DFT results

hafnium tin nitride HfSn$_{5}$N$_{8}$ (space group R-3m, rhombohedral)
functional: PET-OMat-S (machine-learned potential)
atomic volume: 13.6 Å³ per atom

Zn$_{6}$SSe$_{2}$Te$_{3}$ (space group Pm, monoclinic)
functional: Stillinger-Weber (force field)
atomic volume: 25.1 Å³ per atom

cobalt gallium carbide Co$_{3}$GaC (space group Pm-3m, cubic)
functional: AM05
atomic volume: 10.0 Å³ per atom

Mg2GeO4 (space group I4/mmm), at 16 GPa
functional: PBEsol
atomic volume: 9.6 Å³ per atom
experiment: Mg2GeO4 (Fd-3m) at ambient pressure: volume = 10.01 Å³/atom (diffraction)